Calculated properties

With HSE06@PBE, we obtain for the (0001) surface of GaAlO3 in R-3 (17.7 Å film) a calculated E_g of 5.6 eV. As measured, GaAlO3 (alloy, R-3c) has a band gap of 6.45 eV (film, XPS energy-loss onset).
Calculations on monoclinic TiZr₂Hf₃N₆ in C2/m with MACE-MPA-0 (machine-learned potential) yield a G_Hill of 133.0 GPa, an E_VRH of 342.6 GPa, a Poisson's ratio (Hill) of 0.288, a polycrystalline P-wave velocity of 6.637 km/s, a v_t (polycrystal) of 3.619 km/s and a Debye temperature Θ_D from the average sound velocity of 531.1 K.
Calculations on a neutral O vacancy defect (next to 2 Al and 2 Co) in orthorhombic Al₂Co₃GeO₈ in Imm2 (28 atoms/cell) with GGA-PBE (remark: doubtful) yield a density of states within about 0.4 eV of the Fermi energy of 0.461 states/eV per atom and a spin polarisation near the Fermi level of -7.79 %.
With PET-OMat-S (machine-learned potential), we obtain for trigonal CaSiGe in P3m1 a V/N of 23 Å^3/atom.
Calculations on tetragonal barium manganese arsenide in I4/mmm with GGA-PBE (remark: not the ground state) yield a net magnetic moment μ of 0.8 μB per atom.
Calculations on trigonal MoTaN₂ in P3m1 with PET-OMAD-S (machine-learned potential) yield a V/N of 12 Å^3/atom.
Calculations on P incorporated on the S sublattice (site 2 of 4) in rhombohedral MoTiS₄ in R3m (sublattice concentration 1/16) with LDA yield a density of states within about 0.4 eV of the Fermi energy of 0.275 states/eV per atom.
With GGA-PBEsol, we obtain for the zincblende boron phosphide(1 1 0) surface (8.0 Å slab) an electron affinity χ of 5.2 eV.
With GGA-PBEsol, we obtain for the monoclinic AlCu₂ScO₄(0 1 0) surface in C2/m (6.1 Å slab) a calculated smallest valence-to-conduction band gap at the same k-point of 1.978 eV.
With PET-OMat-S (machine-learned potential), we obtain for monoclinic PdNiPt₂Ir₄Si₈ in Cm a bulk modulus of 188 GPa.
With GGA-PBE, we obtain for the rocksalt magnesium oxide(0 0 1) surface (12.8 Å slab) a mean nearest-neighbor separation of 2.121 Å, a geometric slab thickness excluding atomic radii of 10.69 Å and a closest atom–atom distance of 2.108 Å.
With SevenNet-0+D3(BJ) (machine-learned potential), we obtain for the trigonal CuScS₂(112̄0) surface in P3m1 (5.6 Å slab) a specific surface energy of 1.1 J m-2.
Calculations on the tetragonal AlB₂N₃(1 0 0) surface in I4̄m2 (8.1 Å slab) with GGA-PBE yield an electron affinity χ of 3.9 eV.
Calculations on orthorhombic Sc₄YN₅ in Immm with LDA (remark: doubtful: it includes the strain energy of another functional's geometry) yield a ΔH_f of -2.5 eV per atom.
Calculations on the orthorhombic NiPtSi₂(1 0 0) surface in Pmn2₁ (3.5 Å slab) with GGA-PBE (remark: doubtful: it includes the strain energy of another functional's geometry) yield a specific surface energy of 1.5 J m-2.
Calculations on the rhombohedral AlIn₄P₃As₂(112̄0) surface in R3m (8.2 Å slab) with GGA-PBE yield a calculated smallest valence-to-conduction band gap at the same k-point of 1.562 eV.
Calculations on tetragonal HfCo₂Si₂ in I4/mmm with GGA-PBEsol yield a density of states within about 0.4 eV of the Fermi energy of 0.544 states/eV per atom.
Calculations on ScFeO3 in R32 with r²SCAN (remark: not the ground state) yield a net magnetic moment μ of 1.0 μB per atom.
Calculations on a neutral Si vacancy defect in orthorhombic dinickel silicide (24 atoms/cell) with vdW-DF-cx yield a density of states within about 0.4 eV of the Fermi energy of 0.485 states/eV per atom.
Calculations on a substitutional Cu dopant in face-centered cubic iridium (sublattice concentration 1/27) with GGA-PBE yield a density of states within about 0.4 eV of the Fermi energy of 1.024 states/eV per atom.
Calculations on C54 titanium digermanide in Fddd with PET-OMat-S (machine-learned potential) yield a ΔH_f of -0.4 eV per atom.
Calculations on the rutile-type zirconium dioxide(1 0 0) surface in P4₂/mnm (7.4 Å slab) with HSE06@PBE yield a calculated smallest valence-to-conduction band gap at the same k-point of 5.576 eV. Experimentally, bulk ZrO2 (monoclinic, P21/c) has a smallest direct gap of 5.3 eV (electron energy loss spectroscopy).
Calculations on a neutral N vacancy (site 5 of 8) in GeSi5N8 in Pm (28-atom cell) with HSE (remark: doubtful) yield a net μ_spin per cell of 0.000 μB and a maximum local spin moment of 0.000 μB.
Calculations on Cu incorporated on the Zn sublattice (next to 1 Se and 3 Te) in triclinic ZnCdSeTe in P1 (sublattice concentration 1/6) with PBEsol+D3 (remark: doubtful: it includes the strain energy of another functional's geometry) yield a ΔE_sub of 1.2 eV.